Computed values

Task: estimate the r²SCAN+D3(BJ)-ATM result for Ga3AlP2As2 (R3m) (under biaxial strain of +1% in the (11-20) plane).
Answer: atomic volume 21.6 Å3/atom

Q: What does r²SCAN give for TaMo (Fd-3m)?
A: The atomic volume is 16.6 Å3/atom.

Task: estimate the PET-MAD-S 1.6+D3(BJ) (machine-learned potential) result for beta-cristobalite-type germanium dioxide (I-42d) (+2.4% strain applied along the [001] axis).
Answer: atomic volume 15.6 Å3/atom
As measured, unstrained GeO2 (P42/mnm) has a volume of 9.23 Å³/atom (diffraction).

Task: estimate the HSE06 result for AlZr3Ti2 (P4/mmm).
Answer: atomic volume 20.0 Å3/atom

Task: estimate the SevenNet-0 (machine-learned potential) result for La2AlInO6 (R-3).
Answer: atomic volume 12.8 Å3/atom

Task: estimate the PBEsol result for stannite copper cadmium germanium selenide (under biaxial strain of -3.6% in the (001) plane).
Answer: atomic volume 22.1 Å3/atom

Q: What does HSE06 give for IrRhIn2 (P4/mmm)?
A: The atomic volume is 16.5 Å3/atom.

Task: estimate the PBEsol result for BaMgAu2In2 (P-3m1).
Answer: atomic volume 25.2 Å3/atom

Task: estimate the SOGGA result for PtPd (I41/amd).
Answer: atomic volume 14.5 Å3/atom

Q: What does HSE06 give for silver aluminum sulfide (C2/c) (remark: doubtful: it relaxed to a cell whose proportions differ from the given one's by over 8%)?
A: The atomic volume is 23.2 Å3/atom.
Measurements on AgAlS2 (P3m1) find a volume of 18.14 Å³/atom (diffraction).

Task: estimate the PET-MAD-S 1.6 (machine-learned potential) result for beta-Sn (I41/amd) (-0.5% uniaxial strain along [001]).
Answer: atomic volume 27.5 Å3/atom
Measurements on unstrained Sn (I41/amd) find a volume of 27.05 Å³/atom (diffraction).

Task: estimate the r²SCAN+rVV10 result for CaPb2WO6 (C2/m).
Answer: atomic volume 14.0 Å3/atom

Q: What does r²SCAN give for Al2PAs (P3m1) (under biaxial strain of +1.2% in the (0001) plane)?
A: The atomic volume is 22.1 Å3/atom.

Q: What does r²SCAN give for InGaAlBAs3N (P1)?
A: The atomic volume is 18.1 Å3/atom.

Task: estimate the r²SCAN+D3(BJ)-ATM result for IrRhPt10 (C2/m).
Answer: atomic volume 15.0 Å3/atom

Q: What does PET-OMAD-S (machine-learned potential) give for Hf2GaSb3 (P-4m2)?
A: The atomic volume is 21.6 Å3/atom.

Q: What does PBEsol give for Ac4N2Se2O (Cm)?
A: The atomic volume is 27.8 Å3/atom.

Task: estimate the EAM (force field) result for MoPt2-type WPt2 (under biaxial strain of +3% in the (001) plane).
Answer: atomic volume 16.6 Å3/atom

Task: estimate the r²SCAN+rVV10 result for Ba2Au2SnSbGe4 (Amm2).
Answer: atomic volume 24.6 Å3/atom

Task: estimate the PBEsol result for SrAg2Ga (R-3m) (+1.6% strain applied along the [1-100] axis).
Answer: atomic volume 23.8 Å3/atom

Task: estimate the HSE06 result for Rb2Li2OBr2 (I4/mmm).
Answer: atomic volume 24.6 Å3/atom

Task: estimate the PET-OMat-S (machine-learned potential) result for ScGaAlN3 (P3m1).
Answer: atomic volume 9.9 Å3/atom

Task: estimate the HSE06 result for SrO2 (Immm) (-1% uniaxial strain along [100]).
Answer: atomic volume 15.3 Å3/atom
In experiments on unstrained SrO2 (I4/mmm), the volume is 13.76 Å³/atom (diffraction).

Task: estimate the HSE12s+SOC result for Y2In2S (R-3m) (+2% biaxial strain in the (0001) plane).
Answer: atomic volume 27.2 Å3/atom